DFT results

We ran r²SCAN+D3(BJ)-ATM on Na2SrO2 (space group P-3m1) and found that its average volume per atom is 15 Å³ per atom.

When monoclinic Ir$_{3}$Cu$_{4}$Al$_{3}$ (space group P2/m) is calculated with DFT-r2SCAN, the average volume per atom is 14 Å³ per atom.

We ran DFT-PBEsol on monoclinic CdInGaSe$_{2}$Te$_{2}$ (space group C2) and found that its average volume per atom is 30 Å³ per atom.

We ran DFT-r2SCAN on trigonal CoAu$_{2}$Ga$_{2}$ (space group P3m1) and found that its average volume per atom is 17 Å³ per atom.

When rhombohedral Ti$_{7}$Fe$_{6}$ (space group R-3m) is calculated with DFT-PBEsol, the average volume per atom is 13 Å³ per atom.

When rhombohedral ordered WS$_{1.5}$Se$_{0.5}$ (space group R3m) is calculated with r²SCAN+D3(BJ), the average volume per atom is 19 Å³ per atom.

We ran DFT-PBEsol on rhombohedral ordered Ga$_{0.8}$Al$_{0.2}$P$_{0.2}$Sb$_{0.8}$ (space group R3m) and found that its average volume per atom is 27 Å³ per atom.

We ran DFT-PBEsol on A15 Mo$_{3}$Pt and found that its average volume per atom is 15 Å³ per atom. As measured, it has a volume of 15.50 Å³/atom (diffraction).